| Crystal | Space group | System | Theory | Remark | Result | lab value |
|---|---|---|---|---|---|---|
| cubic Hf3N4 | - | S incorporated on the N sublattice (S_N), 1/16 substitution | PBE | - | computed max. energy gap near EF 1.080 eV; computed E_gap (HOMO-LUMO) 0.000 eV | undoped Hf3N4 (I-43d): band gap = 1.8 eV (at an unstated temperature, by x-ray absorption and emission) |
| 2H-MoS2 | No. 194 | neutral S vacancy (V_S), (0001) biaxial strain ε = +1%, 24-atom cell, Mo-rich limit | PBE+D3(BJ) | - | formation enthalpy 1.91 eV | - |
| HfPtS2Se2(110) slab | No. 44 | 10.6-Å-thick slab | HSE06+D3(BJ)-ATM | - | electron affinity χ 5.29 eV | - |
| ordered AlP0.4As0.6(010) slab | No. 8 | 4.0-Å-thick slab | HSE03 | - | electron affinity χ 3.57 eV | - |
| trigonal LiNbO3(11-20) slab | - | 7.7-Å-thick slab | PBEsol | - | ⟨dNN⟩ 1.877 angstrom; separation of the film's two opposite outermost atomic planes 7.946 angstrom; minimum interatomic distance 1.758 angstrom | - |
| KNi2Se2(101) slab | No. 139 | 3.7-Å-thick slab | PBEsol | - | workfunction 4.35 eV | - |
| vacancy-ordered double perovskite Cs2SnI6(111) slab | - | 20.9-Å-thick slab | PBE0@PBE | - | electron affinity χ 4.95 eV | - |
| LiFeP(100) slab | No. 129 | 7.3-Å-thick slab | r2SCAN | doubtful | DOS within ~0.2 eV of EF 0.612 states/eV per atom | - |
| ordered GaSe0.875S0.125 | No. 1 | neutral Ga vacancy (V_Ga) (site 3 of 8), 32-site supercell, all Δμ = 0 relative to the elemental phases | PBE+D3 | doubtful: it includes the strain energy of another functional's geometry | formation enthalpy 2.28 eV | - |
| ordered GeS0.5Se0.5 | - | Sb incorporated on the S sublattice (Sb_S) (site 1 of 2) in a sheet, doped with 25% antimony | PBE | - | workfunction 4.33 eV | - |
| Pt3S2Se4 | No. 164 | Cl incorporated on the Se sublattice (Cl_Se) (site 2 of 2), 1/16 substitution | PBE+D3(BJ) | - | DOS within ~0.4 eV of EF 0.266 states/eV per atom | - |
| ReCoP | Pnma | (010) surface, 5.7 Å film | LDA | - | DOS within ~0.2 eV of EF 1.162 states/eV per atom | - |
| TiVSi4 | F222 | (110) surface, 6.1 Å film | PBE | - | workfunction 4.23 eV | - |
| YLu2F9 | No. 164 | neutral F vacancy (V_F) (site 1 of 5), supercell of 36 atoms | PBEsol | doubtful | computed max. energy gap near EF 4.942 eV; computed E_gap (HOMO-LUMO) 0.479 eV | - |
| Hf2ZrTiN4Br4 | No. 42 | nanosheet, 1L | HSEsol | - | computed lowest direct bandgap 2.524 eV | - |
| AlGaO3 | R32 | neutral O vacancy (site 2 of 2), 40-atom cell | PBEsol | - | computed max. energy gap near EF 3.241 eV; computed E_gap (HOMO-LUMO) 3.241 eV | AlGaO3 (alloy, R-3c): band gap = 6.45 eV (film, XPS energy-loss onset) |
| HfMoN2(11-20) slab | No. 187 | 4.5-Å-thick slab | PBE | - | DOS within ~0.2 eV of EF 0.558 states/eV per atom | - |
| Ta2N | No. 162 | neutral Ta vacancy (V_Ta), 27-atom host supercell, N-rich regime | PET-MAD-S 1.6 (machine-learned potential) | - | formation enthalpy 0.91 eV | - |
| zinc blende CdTe | No. 216 | - | PBE | - | polycrystalline P-wave velocity 3.109 km/s; transverse sound velocity vt of the polycrystalline aggregate 1.557 km/s; Debye characteristic temperature from elastic data 157.1 K | longitudinal speed of sound = 3.4 km/s (zincblende, 300 K), transverse speed of sound = 1.7 km/s (zincblende, 300 K), Debye temperature = 158 K (sphalerite, best fit to thermal property data) |
| ordered W0.5Mo0.5Te2 | No. 6 | Bi incorporated on the Te sublattice (Bi_Te) (site 4 of 8), 1/16 substitution | LDA | doubtful: it includes the strain energy of another functional's geometry | substitution energy E_sub 0.96 eV | - |
| W2MoGeSi5 | No. 107 | neutral Si vacancy (V_Si) (site 2 of 5), supercell of 36 atoms | PBE | - | DOS within ~0.4 eV of EF 0.276 states/eV per atom | - |
| NbSnS4 | No. 10 | - | PBE+D3(BJ) | - | lattice parameter a 5.600 angstrom; b 3.509 angstrom; c 6.448 angstrom; calculated density 4.454 g/cc; ⟨dNN⟩ 2.493 angstrom; conventional unit-cell parameter β 90.67 ° | - |
| WGe2 | I4/mmm | (100) surface, 5.0 Å film | PBEsol | - | DOS within ~0.2 eV of EF 0.500 states/eV per atom | - |
| MgZn3Ge4O12 | No. 5 | - | PBE | - | effective mass of electrons 0.31 m_0 | - |